DFT results

MoPBr (space group P-6m2) by PBE+D3(BJ) -> lattice parameter a 3.189 angstrom, unit-cell parameter c 12.16 angstrom, volumetric mass density 6.415 g/cc, avg. NN distance rNN 2.534 angstrom, shortest center-to-vertex distance in the Mo coordination polyhedron 2.437 angstrom, maximum first-shell bond length around molybdenum 2.630 angstrom
Al2NiRu (space group P4/mmm), -1% (110) biaxial strain by DFT (PBEsol) -> lattice parameter a 2.965 angstrom, unit-cell parameter c 5.619 angstrom, volumetric mass density 7.183 g/cc, avg. NN distance rNN 2.508 angstrom, shortest center-to-vertex distance in the Ni coordination polyhedron 2.505 angstrom, maximum first-shell bond length around nickel 2.965 angstrom
VWSe5 (space group Pmn21), at 2.5 GPa by DFT (PBE) -> lattice parameter a 4.531 angstrom, b 5.880 angstrom, unit-cell parameter c 14.82 angstrom, volumetric mass density 5.297 g/cc, avg. NN distance rNN 2.305 angstrom, ⟨d⟩ from the V site to its 6 NNs 2.624 angstrom
Zr2Se3Te (space group Cm), -1% (100) biaxial strain by r²SCAN+D3(BJ) -> lattice parameter a 14.40 angstrom, b 3.795 angstrom, unit-cell parameter c 6.576 angstrom, volumetric mass density 5.677 g/cc, avg. NN distance rNN 2.711 angstrom, shortest center-to-vertex distance in the Zr coordination polyhedron 2.664 angstrom
ZnScInO4 (space group R3m), external pressure of 12 GPa by DFT (LDA) -> lattice parameter a 3.315 angstrom, unit-cell parameter c 25.35 angstrom, volumetric mass density 5.970 g/cc, avg. NN distance rNN 1.967 angstrom, shortest center-to-vertex distance in the Zn coordination polyhedron 1.907 angstrom, maximum first-shell bond length around zinc 1.966 angstrom
beta-tritin tetranitride, +3% (0001) biaxial strain by DFT (PBEsol) -> lattice parameter a 9.096 angstrom, unit-cell parameter c 3.385 angstrom, volumetric mass density 5.643 g/cc, avg. NN distance rNN 2.051 angstrom, shortest center-to-vertex distance in the Sn coordination polyhedron 2.049 angstrom, maximum first-shell bond length around tin 2.085 angstrom [expt.: unstrained Sn3N4 (γ, spinel, Fd-3m): density 7.42 g/cm³]
NiSbTe4 (space group P2/m), -0.8% [100] uniaxial strain by PBE+D3(BJ) -> lattice parameter a 5.216 angstrom, b 4.002 angstrom, unit-cell parameter c 7.431 angstrom, volumetric mass density 7.402 g/cc, avg. NN distance rNN 2.696 angstrom, shortest center-to-vertex distance in the Ni coordination polyhedron 2.630 angstrom
Ge2SbAsTe5 (space group P3m1), -0.8% biaxial strain in the (0001) plane by rev-vdW-DF2 -> lattice parameter a 4.179 angstrom, unit-cell parameter c 17.02 angstrom, volumetric mass density 6.320 g/cc, avg. NN distance rNN 2.948 angstrom, shortest center-to-vertex distance in the Sb coordination polyhedron 2.997 angstrom, maximum first-shell bond length around antimony 3.173 angstrom
gamma-GaSe (space group R3m) by PBE+D3(BJ) -> lattice parameter a 3.773 angstrom, unit-cell parameter c 23.80 angstrom, volumetric mass density 5.051 g/cc, avg. NN distance rNN 2.459 angstrom, minimum distance from Ga to any other atom 2.443 angstrom [expt.: a = 3.747, c = 23.91 Å (γ); GaSe (hexagonal (lamellar)): density 5.01 g/cm³]
TiHfPb2O6 (space group P4mm) by DFT (PBEsol) -> lattice parameter a 5.624 angstrom, unit-cell parameter c 4.192 angstrom, volumetric mass density 9.228 g/cc, avg. NN distance rNN 2.041 angstrom, shortest center-to-vertex distance in the Ti coordination polyhedron 1.761 angstrom, maximum first-shell bond length around titanium 1.962 angstrom
SnZnSe2 (space group P-6m2) by r²SCAN+rVV10 -> lattice parameter a 3.968 angstrom, unit-cell parameter c 17.82 angstrom, volumetric mass density 4.675 g/cc, avg. NN distance rNN 2.544 angstrom
Sc4AlInN6 (space group C2) by DFT (PBE) -> lattice parameter a 5.508 angstrom, b 9.542 angstrom, unit-cell parameter c 5.467 angstrom, volumetric mass density 4.978 g/cc, avg. NN distance rNN 2.182 angstrom, conventional unit cell angle β 109.6 degrees
TcN (space group P63/mmc), +1.2% biaxial strain in the (0001) plane by DFT (PBE) -> lattice parameter a 2.840 angstrom, unit-cell parameter c 5.596 angstrom, volumetric mass density 9.507 g/cc, avg. NN distance rNN 2.156 angstrom, shortest center-to-vertex distance in the Tc coordination polyhedron 2.156 angstrom, maximum first-shell bond length around technetium 2.156 angstrom
NbN (space group Fm-3m) by DFT (r2SCAN) -> lattice parameter a 4.406 angstrom, volumetric mass density 8.303 g/cc, avg. NN distance rNN 2.203 angstrom, minimum distance from Nb to any other atom 2.203 angstrom [expt.: a = 4.385 Å (cubic, powder), density 8.47 g/cm³ (δ, cubic, B1 (rock-salt), calculated from X-ray lattice constants)]
α-elemental gallium by DFT (PBEsol) -> lattice parameter a 4.474 angstrom, unit-cell parameter c 4.481 angstrom, volumetric mass density 6.087 g/cc, avg. NN distance rNN 2.480 angstrom [expt.: a = 4.52 Å (A11, 293 K, on the paper's own axes), density 5.907 g/cm³ (orthorhombic, A11)]
InAlPSb (space group P3m1) by DFT (PBE) -> lattice parameter a 4.254 angstrom, unit-cell parameter c 7.136 angstrom, volumetric mass density 4.374 g/cc, avg. NN distance rNN 2.585 angstrom
ZnIn2O4 (zinc indate) (space group Pnma), +1.2% [100] uniaxial strain by DFT (PBEsol) -> lattice parameter a 10.55 angstrom, b 3.280 angstrom, unit-cell parameter c 10.44 angstrom, volumetric mass density 6.601 g/cc, avg. NN distance rNN 2.007 angstrom, shortest center-to-vertex distance in the O coordination polyhedron 1.853 angstrom
MnSrSbF (space group P4/nmm) by DFT (r2SCAN) -> lattice parameter a 4.325 angstrom, unit-cell parameter c 9.480 angstrom, volumetric mass density 5.305 g/cc, avg. NN distance rNN 2.631 angstrom, shortest center-to-vertex distance in the Mn coordination polyhedron 2.741 angstrom, maximum first-shell bond length around manganese 3.058 angstrom
GaIn5PAs5 (space group P3m1) by DFT (PBEsol) -> lattice parameter a 4.233 angstrom, unit-cell parameter c 20.77 angstrom, volumetric mass density 5.407 g/cc, avg. NN distance rNN 2.567 angstrom, shortest center-to-vertex distance in the P coordination polyhedron 2.544 angstrom, maximum first-shell bond length around phosphorus 2.576 angstrom
ZrTi6PtSi8 (space group Pm), at 7.5 GPa by DFT (r2SCAN) -> lattice parameter a 4.961 angstrom, b 3.648 angstrom, unit-cell parameter c 12.79 angstrom, volumetric mass density 5.726 g/cc, avg. NN distance rNN 2.459 angstrom, shortest center-to-vertex distance in the Pt coordination polyhedron 2.451 angstrom
Mn3Fe3Ge2 (space group P-6m2), -1.5% uniaxial strain along [0001] by DFT (PBEsol) -> lattice parameter a 5.110 angstrom, unit-cell parameter c 4.021 angstrom, volumetric mass density 8.721 g/cc, avg. NN distance rNN 2.473 angstrom, shortest center-to-vertex distance in the Mn coordination polyhedron 2.449 angstrom, maximum first-shell bond length around manganese 2.662 angstrom
3R-indium(II) selenide by PBE+D3(BJ) -> lattice parameter a 4.037 angstrom, unit-cell parameter c 24.90 angstrom, volumetric mass density 5.492 g/cc, avg. NN distance rNN 2.661 angstrom [expt.: a = 4 Å (rhombohedral, X-ray diffraction), density 5.59 g/cm³ (rhombohedral)]
Zn2CdMgS4 (space group Pm) by DFT (PBE) -> lattice parameter a 5.613 angstrom, b 3.967 angstrom, unit-cell parameter c 7.993 angstrom, volumetric mass density 3.692 g/cc, avg. NN distance rNN 2.394 angstrom, conventional unit cell angle β 90.02 degrees
MnFe2BGe (space group I4/mcm) by DFT (PBE) -> lattice parameter a 5.243 angstrom, unit-cell parameter c 8.359 angstrom
AgSb2Au (space group Cmmm) by DFT (LDA) -> lattice parameter a 3.072 angstrom, b 5.649 angstrom, unit-cell parameter c 9.925 angstrom, volumetric mass density 10.57 g/cc, avg. NN distance rNN 2.909 angstrom, shortest center-to-vertex distance in the Au coordination polyhedron 2.900 angstrom
Mn4N (space group Pm-3m), +2.4% biaxial strain in the (111) plane by DFT (PBEsol) (remark: doubtful) -> lattice parameter a 3.724 angstrom, volumetric mass density 7.522 g/cc, avg. NN distance rNN 2.009 angstrom, shortest center-to-vertex distance in the Mn coordination polyhedron 1.862 angstrom, maximum first-shell bond length around manganese 2.668 angstrom, strain perpendicular to the (111) plane -1.667 % [expt.: unstrained Mn4N (Pm-3m): a = 3.857 Å (298 K), density 6.789 g/cm³ (X-ray density)]
Ni2CoFe (space group Cm), +2% (001) biaxial strain by DFT (LDA) -> lattice parameter a 8.208 angstrom, b 2.463 angstrom, unit-cell parameter c 4.200 angstrom, volumetric mass density 9.251 g/cc, avg. NN distance rNN 2.424 angstrom, shortest center-to-vertex distance in the Fe coordination polyhedron 2.433 angstrom
Pb3ZrTi2O9 (space group Pm) by DFT (PBEsol) -> lattice parameter a 5.786 angstrom, b 3.962 angstrom, unit-cell parameter c 8.934 angstrom, volumetric mass density 8.012 g/cc, avg. NN distance rNN 2.020 angstrom, conventional unit cell angle β 105.5 degrees
Fe2BaP2 (space group I4/mmm), external pressure of 2.5 GPa by DFT (PBEsol) -> lattice parameter a 3.769 angstrom, unit-cell parameter c 11.96 angstrom, volumetric mass density 6.080 g/cc, avg. NN distance rNN 2.398 angstrom, shortest center-to-vertex distance in the Ba coordination polyhedron 3.268 angstrom, maximum first-shell bond length around barium 4.088 angstrom [expt.: Fe2BaP2 (I4/mmm) at ambient pressure: a = 3.84, c = 12.442 Å]
Tl4CoEr (space group Cmcm) by DFT (PBE) -> lattice parameter a 4.076 angstrom, b 17.44 angstrom, unit-cell parameter c 8.453 angstrom
Ru6V7P8 (space group P6/m) by DFT (PBE) -> lattice parameter a 10.24 angstrom, unit-cell parameter c 3.095 angstrom
MnFeCo3Pd3 (space group P4mm), -0.8% biaxial strain in the (001) plane by DFT (PBE) -> lattice parameter a 3.826 angstrom, unit-cell parameter c 7.216 angstrom, volumetric mass density 9.539 g/cc, avg. NN distance rNN 2.532 angstrom, shortest center-to-vertex distance in the Mn coordination polyhedron 2.639 angstrom, maximum first-shell bond length around manganese 2.812 angstrom